Calculated properties

Formula  Symmetry  Case  Functional  Result  expt.
IrNi₃Ag₆Al₂  P3m1, No. 156  -  TM  density of states within about 0.4 eV of the Fermi level 0.601 states/eV per atom  -
Ag₃Ge  Pm-3m, No. 221  -  r²SCAN+rVV10  density of states within about 0.4 eV of the Fermi level 0.303 states/eV per atom  -
Cu₃AgO₄  Cmmm, No. 65  -  DFT-PBEsol  density of states within about 0.4 eV of the Fermi level 0.558 states/eV per atom; energy relative to the Fmmm order 24.59 meV/atom  -
cubic tricobalt tetraselenide  -  -  DFT (LDA)  density of states within about 0.4 eV of the Fermi level 0.725 states/eV per atom  -
K₆Bi₂SC₄O₁₆  Fd-3, No. 203  -  DFT-HSE06  density of states within about 0.4 eV of the Fermi level 0.164 states/eV per atom  -
CoNi₇Si₂Ge₂  Pm, No. 6  (010) in-plane biaxial strain of +1%  DFT-r2SCAN  density of states within about 0.4 eV of the Fermi level 0.429 states/eV per atom; energy relative to the unstrained cell 1.580 meV/atom; mean in-plane stress, positive in tension 2.298 GPa  -
LiMgIr8Zn2Ga4  I4/mmm  -  DFT-r2SCAN  density of states within about 0.4 eV of the Fermi level 0.392 states/eV per atom  -
HfPtS₄  I4₁md, No. 109  -  rSCAN  density of states within about 0.4 eV of the Fermi level 0.339 states/eV per atom  -
iron distannide (FeSn₂)  Fddd, No. 70  -  DFT-HSE06  density of states within about 0.4 eV of the Fermi level 0.332 states/eV per atom; spin polarisation near the Fermi level -1.75 %; largest spin moment on one atom 2.969 μB  FeSn2 (I4/mcm): ordered moment 1.7 μB (for Fe, 5 K, magnetic structure in MAGNDATA)
Mg₂GdNi₉  R-3m, No. 166  -  LDA (VWN)  density of states within about 0.4 eV of the Fermi level 1.076 states/eV per atom; largest spin moment on one atom 6.917 μB  -
Y₃Ni₃Cd₂N₂  R-3m, No. 166  -  MS-B86bl  density of states within about 0.4 eV of the Fermi level 0.485 states/eV per atom  -
MgRhF₆  R-3, No. 148  -  DFT-PBEsol  density of states within about 0.4 eV of the Fermi level 0.621 states/eV per atom; spin polarisation near the Fermi level -58.72 %; largest spin moment on one atom 0.518 μB  -